First-principles data

## ordered OsSe1.5Te0.5 in P3m1
PBE+D3(BJ) results
lattice constant a: 3.498 Å
lattice constant c: 11.94 Å
density: 9.777 g/cm³
mean distance to the nearest neighbour: 2.523 Å

## CsCl-type HfRu
revPBE results
density of states within about 0.2 eV of the Fermi level: 0.224 states/eV per atom
mean Fermi velocity: 5.991 10⁵ m/s

## nickel monosilicide (NiSi) in Pmmn, (001)-plane biaxial strain: +0.75%
PBE results
lowest optical phonon at the zone centre (negative if imaginary): 170.8 cm⁻¹

## SnGe4SeTe4 in Cm, (010)-plane biaxial strain: +1%
HSE06@PBE results
theoretical band gap: 0.68 eV

## ordered AlP0.5As0.5 in R3m
PBE+D3 results
electron effective mass: 0.34 electron masses

## TiTaCN in R3m
LDA results
density of states within about 0.2 eV of the Fermi level: 0.322 states/eV per atom
mean Fermi velocity: 6.923 10⁵ m/s

## CuAl2Se4 in Fd-3m
PBEsol results
remark: doubtful
density of states within about 0.4 eV of the Fermi level: 0.474 states/eV per atom

## VFeSb in F-43m
WC results
lowest optical phonon at the zone centre (negative if imaginary): 219.7 cm⁻¹

## TaVSi4 in P2, (100)-plane biaxial strain: +2%
PET-OMAD-S (machine-learned potential) results
volume: 13.9 Å³ per atom

## FeCoNi2 in I-4m2
EAM (force field) results
lowest optical phonon at the zone centre (negative if imaginary): 192.8 cm⁻¹

## ordered Si0.5Sn0.5 in P3m1
RPBE results
density of states within about 0.2 eV of the Fermi level: 0.161 states/eV per atom

## ordered Cd0.2Zn0.8S in R3m
PBEsol results
formation energy: -0.76 eV per atom

## aluminum orthotantalate (AlTaO4) in C2/m, (001)-plane biaxial strain: -1.2%
PBEsol results
lattice constant a: 12.02 Å
lattice constant b: 3.740 Å
lattice constant c: 6.499 Å
density: 6.486 g/cm³
mean distance to the nearest neighbour: 1.856 Å
shortest distance from O to its first shell of neighbours: 1.814 Å
measured: AlTaO4 (C2/m): a = 12.135, b = 3.776, c = 6.449 Å (database entry for the structure in Z. Anorg. Allg. Chem. 596, on the paper's own axes); unstrained AlTaO4 (alumotantite, Pbcn): density 7.47 g/cm³

## Mn2RuCoGe2 in P-6m2
AM05 results
magnetic moment: 0.95 μB per atom

## TaNbS5 in Cm
PBEsol results
volume: 24.7 Å³ per atom

## rutile germanium(IV) oxide in P4_2/mnm, ε_[001] = -4.5%, uniaxial
PBE results
volume: 9.5 Å³ per atom
measured: unstrained GeO2 (P42/mnm): volume 9.26 Å³/atom (diffraction)

## CoPt2NiSi4 in Pm
LDA results
remark: doubtful: it includes the strain energy of another functional's geometry
formation energy: -0.70 eV per atom

## Ti2MoN3 in P-3m1
optB86b-vdW results
theoretical band gap: 0.00 eV

## TaVMoO8 in Cm, at 2.5 GPa
PBEsol results
electron effective mass: 1.10 electron masses

## WRe2 in Fmmm
PBEsol results
formation energy: 0.20 eV per atom

## TiW in Cmmm, +1% biaxial strain in the (001) plane
EAM (force field) results
remark: without LO-TO splitting
highest zone-center phonon: 284 cm⁻¹

## Ge3SiO8 in R-3, -1% biaxial strain in the (10-10) plane
PBEsol results
volume: 8.2 Å³ per atom

## beta-K2Hg3Ge2S8, applied [001]–[010] shear of +3.38%
r²SCAN+rVV10 results
theoretical band gap: 1.85 eV
measured: unstrained K2Hg3Ge2S8 (C2): optical gap 2.7 eV (at an unstated temperature)

## Mo6IrAu in Pm-3, +2% biaxial strain in the (110) plane
PBE results
remark: doubtful: the k-mesh, or the interpolation on it, may be too coarse
shortest distance from Au to its first shell of neighbours: 2.821 Å

## MgZnSi2N4 in P21
GLLB-SC results
electron effective mass: 0.36 electron masses

## CaNiGeH in P4/nmm, (100)-plane biaxial strain: -0.5%
PET-OMat-S (machine-learned potential) results
energy relative to the unstrained cell: 0.282 meV/atom
mean in-plane stress, positive in tension: -0.562 GPa

## stannic selenide (SnSe2), nanosheet, in-plane strain: +2.4%, biaxial
PBE results
energy relative to the unstrained cell: 10.53 meV/atom
mean in-plane stress, positive in tension: 1.559 N/m

## Mn3Co3Sn2 in P4mm
SevenNet-l3i5 (machine-learned potential) results
remark: not the ground state
lowest optical phonon at the zone centre (negative if imaginary): 94.44 cm⁻¹

## tungsten sulfide selenide (WSeS) in P-6m2, ε_[11-20] = -1.5%, uniaxial
SevenNet-0+D3(BJ) (machine-learned potential) results
energy relative to the unstrained cell: 1.462 meV/atom
uniaxial stress, positive in tension: -1.662 GPa

## iridium ditelluride (IrTe2) in Pa-3
r²SCAN results
density of states within about 0.4 eV of the Fermi level: 0.654 states/eV per atom

## PbCdSSe in R3m
PBE results
theoretical band gap: 0.65 eV

## ordered Sn0.25Si0.75C in P3m1, (0001)-plane biaxial strain: +3%
PBEsol results
volume: 12.3 Å³ per atom